Simulation summary

## FeTaV₂O₈ (space group P2/m), double counting: following, kelvin: 600
PBEsol+DMFT at 600 K results
magnetic-ion share of the DOS at whichever edge of that gap has the smaller share: 77 %

## RaFeO₃ (space group R-3m)
r2SCAN+U results
net magnetization: 0.50 μB per atom

## B1 rubidium fluoride
GGA-PBE results
E_form: -2.65 eV per atom
measured: formation enthalpy -549.3 kJ/mol (298 K)

## Li2ZnB2O5 (space group P21)
an optimally tuned hybrid (PBE-based, with a spin-orbit correction) results
excess of the minimum direct energy gap over E_g as predicted by the optimally tuned hybrid: 0.05 eV

## V5S8 (space group C2/m)
r²SCAN results
largest atom-resolved magnetic moment: 1.77 Bohr magnetons
saturation magnetic polarisation J_s: 0.00 T
energy by which FM order is favored over the best competing order: -3 meV per magnetic atom
measured: ordered moment 1.5 μB (for V, neutron diffraction)

## CeScPaO₆ (space group Imm2)
r2SCAN+U results
shear elastic modulus: 77 GPa
Young's modulus of elasticity: 206 GPa

## CsSn₂Br₅ (space group I4/mcm)
r2SCAN+rVV10 results
volume: 33.8 A^3/atom
measured: volume 34.36 Å³/atom (diffraction)

## Na₂NiTiO₄ (space group P2/m)
r²SCAN results
exchange splitting of the conduction band minimum: 0.00 eV

## Rb2La2ZnTe5 (space group Cmcm)
r2SCAN+rVV10 results
density: 4.93 g/cm3
decomposition energy (negative if stable): 22 meV per atom
cohesive energy (E_coh): 3.91 eV per atom

## ZrGa4 (space group I4/mmm), no spin
GGA-PBE results
E_form: -0.38 eV per atom

## Cs₂SrBr₂Cl₂ (space group I2₁2₁2₁)
r2SCAN+rVV10 results
E_form: -2.36 eV per atom

## Li7Rh (space group I41/amd)
r²SCAN results
density: 1.93 g/cm3
decomposition energy (negative if stable): 34 meV per atom
cohesive energy (E_coh): 2.08 eV per atom
density of states at the Fermi energy: 0.28 per eV per atom

## Ba2FeSbO6 (space group Cmmm)
r2SCAN+U results
computed E_g (direct): 2.31 eV

## CsMnGaF₆ (space group Imma)
r2SCAN+U results
computed VBM–CBM gap: 3.56 eV

## TaTeCl (space group P31m)
r2SCAN+rVV10 results
density: 7.48 g/cm3
cohesive energy (E_coh): 4.81 eV per atom

## Ba2InI3F2 (space group I4/mmm)
HSE results
computed E_g (direct): 1.98 eV

## LuBN₂ (space group I-42d)
r²SCAN results
density: 9.55 g/cm3
decomposition energy (negative if stable): 538 meV per atom
cohesive energy (E_coh): 6.21 eV per atom

## cesium oxide (Cs₂O) (space group Pa-3)
GGA-PBE results
net magnetization: 0.00 μB per atom

## platinum triiodide (PtI₃) (space group C2/c)
HSE results
computed E_g (direct): 1.01 eV

## CuFe₂Sn₂O₆(OH)₄ (space group P2₁/c)
PBE0 results
net magnetization: 0.00 μB per atom

## Ca₂TiO₄ (space group Fddd)
r²SCAN results
net magnetization: 0.00 μB per atom

## double perovskite cesium silver indium bromide
HSE results
computed VBM–CBM gap: 1.28 eV
measured: optical gap 2.36 eV (powder, diffuse reflectance)

## cesium chromate (Cs₂CrO₄) (space group P-3m1)
r²SCAN results
volume: 22.2 A^3/atom
measured: Cs2CrO4 (Pnma): volume 20.71 Å³/atom (diffraction)

## Ba₂NiRuO₆ (space group C2/m)
r2SCAN+U results
density: 6.53 g/cm3